Calculated properties

Task: estimate the classical Monte Carlo in a field (on HSE06's couplings and r2SCAN+rVV10's moments) result for Cr$_2$Se$_2$S (space group Pbcn) (couplings: orders-hse06, transition: Curie, tesla: 5).
Answer: peak magnitude of ΔS$_M$ for μ₀ΔH = 5 T 4.6 J/(kg K) and volumetric ΔS$_{max}$ magnitude (0–5 T) 25 mJ/(cm³ K)

Task: estimate the r2SCANh result for Sm$_2$MgO$_4$ (space group Pbam) (remark: 4f levels left out).
Answer: theoretical band gap 3.7 eV

Q: What does a photovoltaic cell's simulation (drift-diffusion, with HSE06's gap and AMSET on r2SCAN's bands) give for Ga6AlAs7 (space group R3m)?
A: The solar-to-electric conversion efficiency is 19.4 %, the J–V curve fill factor under solar irradiation is 78 %, the short-circuit current per unit incident power under solar illumination is 325 mA/W and the V$_{oc}$ under sunlight is 0.76 V.

Task: estimate the HSE06 result for TaBO4 (space group I41/a).
Answer: ΔH$_f$ -2.6 eV per atom

Task: estimate the r2SCAN+U result for Cu$_4$Fe$_7$In$_{12}$TiO$_{33}$ (space group P$\bar{6}$).
Answer: volume 12 A^3/atom

Q: What does r²SCAN give for the (103) surface of Fe$_5$BeB$_2$ (space group I4/mcm)?
A: The γ$_{surf}$ is 2.9 J/m^2.

Q: What does r2SCAN+rVV10 give for Ti5Te6 (space group R-3)?
A: The volume is 24 A^3/atom.

Q: What does r²SCAN give for Zr2ReB3 (space group Cmcm)?
A: The net spin moment is 0.0 μB/atom.

Task: estimate the PBEsol+DMFT at 600 K with a fixed double counting, paramagnetic result for Ti$_2$Mn$_3$Al (space group P6$_3$/mmc) (double counting: fixed, bands: pbesol, kelvin: 600).
Answer: DMFT gap in the paramagnetic phase 0.0 eV, m*/m$_{band}$ (DMFT) 1.93, Sommerfeld constant per formula unit calculated within DMFT 25.2 mJ/(mol K²), largest screened local moment along one axis from paramagnetic DMFT 0.94 μ_B and largest instantaneous local magnetic moment along one axis from DMFT 2.31 μ_B

Task: estimate the HSE06 result for CoBr$_2$ (space group Pna2$_1$).
Answer: ΔH$_f$ -1.0 eV per atom
In experiments on CoBr2 (P-3m1), the formation enthalpy is -215.7 kJ/mol (298 K, thermochemical compilation).

Task: estimate the r²SCAN result for LuV$_2$Zn$_4$ (space group I4/mmm).
Answer: maximum local magnetic moment 1.49 μ_B, magnetic polarization J 0.00 T, Fermi-level spin polarization magnitude 0.00 % and lowest energy among non-FM spin configurations, referenced to FM -130.3 meV per magnetic atom

Q: What does r2SCAN+rVV10 give for the (001) surface of Al2Zr3P8O24F10 (space group P-1)?
A: The γ$_{surf}$ is 0.3 J/m^2.